| compound | symmetry | case | functional | result | observed |
|---|---|---|---|---|---|
| β-GeS2 | P21/c | - | r2SCAN+rVV10 | formation energy -0.4 eV/atom | formation enthalpy = -125 kJ/mol (at 298 K, by fluorine bomb calorimetry) |
| frankdicksonite (BaF2) | - | - | r2SCAN+rVV10 | isotropic shear modulus 25.8 GPa; isotropic Young's modulus 68.1 GPa; isotropic Poisson's ratio 0.323; elastic constant C11 96.7 GPa; elastic constant C12 47.9 GPa; elastic constant C13 47.9 GPa | shear modulus = 25 GPa (cubic, polycrystal, 293 K), Young's modulus = 65.8 GPa, Poisson's ratio = 0.31 (cubic, polycrystal, 293 K), C11 = 90.7 GPa (frankdicksonite, single crystal, 298 K), C12 = 40.6 GPa (fluorite, single crystal) |
| KTaO3 | Pm-3m | - | vdW-DF3-opt2 | longitudinal speed of sound 7.31 km/s; transverse speed of sound 4.29 km/s; Debye temperature 600 K | Debye temperature = 311 K (single crystal) |
| L12 Pt3Sc | - | - | optB88-vdW | formation energy -1.1 eV/atom | formation enthalpy = -380 kJ/mol |
| Ga2Na2GeS6 | #43 | - | r²SCAN | volume 24 Å³/atom | volume = 23.31 Å³/atom (293 K, diffraction) |
| Ca5(BO3)3F | Cm | on the r2SCAN structure | mTASK | calculated band gap 7.5 eV | - |
| InGdBa2Te5 | #36 | - | rev-vdW-DF2 | formation energy -1.3 eV/atom | - |
| In6S7 | #11 | - | optB88-vdW | lattice constant a 9.220 Å; lattice constant b 3.939 Å; lattice constant c 17.364 Å; cell angle β 101.89 degrees | a = 9.09, b = 3.887 Å (crystal structure determination, on the paper's own axes) |
| PbCsI2Br | #62 | - | rev-vdW-DF2 | lattice constant a 9.043 Å; lattice constant b 11.655 Å; lattice constant c 8.495 Å | - |
| La2Zr2O7 | Fd-3m | - | MS2 | volume 14 Å³/atom | volume = 14.35 Å³/atom (diffraction) |
| AlB2-type TbB2 | - | - | r2SCAN0 | lattice constant a 3.298 Å; lattice constant c 3.887 Å | a = 3.29, c = 3.878 Å (AlB2 type) |
| ZnCr2O4 | Fd-3m | - | GGA-PBEsol | bulk modulus 196 GPa | bulk modulus = 183.1 GPa (spinel) |
| AlPd2 | #62 | - | r2SCAN0 | volume 14 Å³/atom | - |
| orthorhombic CsPbBr3 | Pnma | - | HSE | formation energy -1.4 eV/atom | - |
| hcp Y | P63/mmc | - | vdW-DF2 | longitudinal speed of sound 4.05 km/s; transverse speed of sound 2.28 km/s; Debye temperature 233 K | longitudinal speed of sound = 4.38 km/s, transverse speed of sound = 2.52 km/s, Debye temperature = 248 K (calorimetric, limit T to 0 K) |
| AlB2-type ZrB2 | P6/mmm | - | HSE | lattice constant a 3.161 Å; lattice constant c 3.518 Å | a = 3.169, c = 3.53 Å (hexagonal) |
| rock-salt PbTe | - | - | rev-vdW-DF2 | elastic constant C33 117 GPa; elastic constant C44 13.9 GPa; elastic constant C66 13.9 GPa | C44 = 13.43 GPa (altaite, 298 K) |
| alpha-Mg | - | - | r2SCAN+D3 | isotropic shear modulus 24.0 GPa; isotropic Young's modulus 60.3 GPa; isotropic Poisson's ratio 0.259; elastic constant C11 73.2 GPa; elastic constant C12 31.2 GPa; elastic constant C13 21.6 GPa | shear modulus = 17.3 GPa (A3, 298 K), Young's modulus = 45 GPa (soft), Poisson's ratio = 0.28 (hcp), C11 = 59.7 GPa (hcp, single crystal, 298 K), C12 = 26.1 GPa (hcp), C13 = 21.57 GPa (hcp, single crystal, 298 K, adiabatic) |
| brownmillerite Fe2Ca2O5 | - | - | GGA-PBEsol | lattice constant a 5.391 Å; lattice constant b 14.609 Å; lattice constant c 5.505 Å | a = 5.425, b = 14.784, c = 5.593 Å (300 K, diffraction, on the paper's own axes) |
| NbCuCs2Se4 | #70 | using the r2SCAN-rVV10 relaxed structure | G₀W₀@HSE06 | calculated least direct gap 3.45 eV | - |
| rock-salt MgO | - | - | revPBE | volume 10 Å³/atom | volume = 9.35 Å³/atom (300 K, diffraction) |
| α-Na2B4O7 | P-1 | - | BLYP | lattice constant a 6.672 Å; lattice constant b 8.889 Å; lattice constant c 10.744 Å; cell angle α 93.56 degrees; cell angle β 94.03 degrees; cell angle γ 91.06 degrees | - |
| Na2SrGeS4 | R3c | - | r2SCAN+rVV10 | lattice constant a 23.481 Å; lattice constant c 6.912 Å | a = 23.543, c = 6.946 Å (296 K, diffraction) |
| antifluorite Na2S | - | - | revPBE | formation energy -1.0 eV/atom | formation enthalpy = -365 kJ/mol (298 K, thermochemical tables) |